Simulation summary

TaBiO<sub>5</sub> [C2/c, monoclinic], at the lattice parameters of VBiO<sub>5</sub> by vdW-DF -> calculated band gap 0.50 eV
CsKAg2O4 [C2] by optB88-vdW -> calculated band gap 1.47 eV
Ga5PAs4 [I-4m2], +1.6% biaxial strain in the (001) plane, other dimensions held by DD-RSH-CAM -> calculated band gap 1.23 eV; vs experimental value: unstrained GaP0.2As0.8 (alloy, F-43m): band gap = 1.65 eV (300 K, direct, electroreflectance)
BiSbS2Te [P2/m] by HSE06+D3(BJ) -> calculated band gap 1.24 eV
ZnSiSb<sub>2</sub> [I-42d, tetragonal], +1% biaxial strain parallel to (100) by r²SCAN -> calculated band gap 0.79 eV
Cd<sub>2</sub>ICl<sub>3</sub> [Cm, monoclinic] by DD-r²SCANH -> calculated band gap 4.53 eV
La<sub>2</sub>SrSnO<sub>6</sub> [R-3, rhombohedral] by HSE06 -> calculated band gap 5.38 eV
ZrS<sub>2</sub> [P6<sub>3</sub>mc, hexagonal], uniaxial strain ε = +1.2% along [0001] by DD-r²SCANH (remark: doubtful: the step to a band edge, which was taken from another method's bands, may not hold here) -> calculated band gap 2.05 eV; vs experimental value: unstrained ZrS2 (1T, P-3m1): band gap = 1.68 eV
orthorhombic PbBr<sub>2</sub>, at p = 2 GPa by HSE06 -> calculated band gap 4.09 eV; vs experimental value: PbBr2 (Pnma) at ambient pressure: band gap = 4.1 eV (8 K, two-photon excitation spectroscopy)
MgYAuGa [F-43m, cubic], uniaxial strain ε = -1% along [110] by LDA -> calculated band gap 0.00 eV
Pb<sub>4</sub>Cd<sub>2</sub>Se<sub>3</sub>STe<sub>2</sub> [Cm, monoclinic] by HSE06 -> calculated band gap 0.79 eV
SnPtS3Se [Cm] by HSE06 -> calculated band gap 1.27 eV
In2Ga2STeSe2 [Pm] by HISS -> calculated band gap 1.62 eV
ZrAgAl [P-6m2, hexagonal], uniaxial strain ε = +1.5% along [0001] by HSE06 -> calculated band gap 0.00 eV
In<sub>4</sub>P<sub>2</sub>BiSb [P3m1, trigonal] by r²SCAN -> calculated band gap 0.00 eV
K3OBr [Pm-3m] by HSE06@PBE -> calculated band gap 2.42 eV